DFT results

Crystal, Symmetry, Case, Theory, Remark, Result, experimental value
LaNbO₄ (lanthanum niobate), I4₁/a, "biaxial ε_∥ = +0.8%, (001) plane", HSE, -, theoretical bandgap energy 5.85 eV, "unstrained LaNbO4 (monoclinic fergusonite, C2/c): band gap = 4.35 eV (powder, UV-vis diffuse reflectance)"
ordered BeSe₀.₄Te₀.₆, I-4m2, -, r²SCAN, -, harmonic average of the effective mass of holes over crystal directions 0.341 m_e, -
ordered InAs₀.₂₅P₀.₂₅Sb₀.₅, I-4, +2% axial strain along [001] at fixed cross-section, GGA-PBEsol, without LO-TO splitting, highest optical phonon frequency at Γ 290 cm^-1, -
ZrTiW2N2, Amm2, -, r²SCAN, -, DOS within ~0.2 eV of E_F 0.639 states/eV per atom; free-carrier plasma energy averaged over all directions 4.202 eV; ⟨ρλ⟩ (orientational average) 11.31 10⁻¹⁶ Ω m², -
ordered In₀.₇₅Ga₀.₂₅As₀.₇₅Sb₀.₂₅, R3m, -, PET-OMat-S (machine-learned potential), -, VRH shear modulus G 25.92 GPa; E_Hill 65.74 GPa; elastic tensor component C11 87.57 GPa; elastic tensor component C12 30.65 GPa; elastic tensor component C13 24.01 GPa; elastic tensor component C33 93.22 GPa, -
MoNb₆Pd, I4/mmm, -, r²SCAN, -, ab-plane electron-phonon resistivity at 300 K 20.11 μΩ cm; c-axis resistivity due to electron-phonon scattering at 300 K 32.44 μΩ cm; dimensionless electron–phonon coupling λ_el-ph 0.511; electron mean free path at 300 K 5.611 nm, -
Mg₃BN₃ (magnesium boron nitride), P4/mmm, -, DFT-LDA, -, wavenumber of the lowest-lying optical phonon at the Brillouin zone centre (negative if imaginary) 144.1 cm^-1, -
Cs2CdGeS4, I-4, -, HSE, -, K_0 27 GPa, -
K₂CdGeSe₄, I-42m, -, MGGAC, -, electron effective mass 0.51 m_e, -
RbMgAgTe₂, I-4m2, +1% strain applied along the [001] axis, GW (G0W0 from HSE06), -, theoretical smallest valence-to-conduction band gap at the same k-point 2.831 eV, -
LiHfIrSi, F-43m, -, mTASK, -, electron effective mass 0.44 m_e, -
BaMgAg₂In, I-4m2, -, HSE, -, theoretical bandgap energy 0.00 eV, -
ZnPt₂In, Pmm2, -, LDA (VWN), -, DOS within ~0.2 eV of E_F 0.273 states/eV per atom; ⟨v_F⟩ 10.47 10⁵ m/s, -
MgYIr4, F-43m, -, r²SCAN, -, D_calc 14.26 g cm⁻³; average nearest-neighbor distance 2.774 Å; lattice constant a 7.435 Å; average nearest-neighbor distance at the 6-coordinate Ir site 2.629 Å, -
SrCoCu₂O₄, P4/mmm, -, optB86b-vdW, -, theoretical bandgap energy 0.00 eV, -
Sc4RhPd3, P4/mmm, -, HSE03, -, theoretical bandgap energy 0.00 eV, -
CoNi₂Ru, I4/mmm, -, GGA-PBEsol, -, cell volume per atom 11.0 A^3/atom, -
Al₃BN₂As₂, P3m1, -, HSE, without LO-TO splitting, highest optical phonon frequency at Γ 903 cm^-1, -
CoC₂N₂S₂, C2/m, -, r2SCAN+rVV10, -, formation energy from the elements 0.08 eV atom⁻¹, "formation enthalpy = 24.2 kcal/mol (298 K, thiocyanate)"
ordered Cd₀.₅Hg₀.₅Se, P-4m2, -, PET-MAD-S 1.6 (machine-learned potential), -, mixing enthalpy with respect to F-43m CdSe and F-43m HgSe 1.439 meV atom⁻¹, -
ordered PtS₀.₇₅Se₀.₅Te₀.₇₅, P3m1, -, optB88-vdW, -, theoretical bandgap energy 0.00 eV, -
Al5As4Sb, I-4, -, BLYP, -, theoretical bandgap energy 1.66 eV, -
CaZn2GaAl, Imm2, on the lattice of LaZn2GaAl, GGA-PBEsol, -, DOS within ~0.2 eV of E_F 0.321 states/eV per atom; free-carrier plasma energy averaged over all directions 5.982 eV; ⟨ρλ⟩ (orientational average) 12.93 10⁻¹⁶ Ω m², -
FrScTe₂, P6₃/mmc, -, r²SCAN, -, cell volume per atom 37.0 A^3/atom, -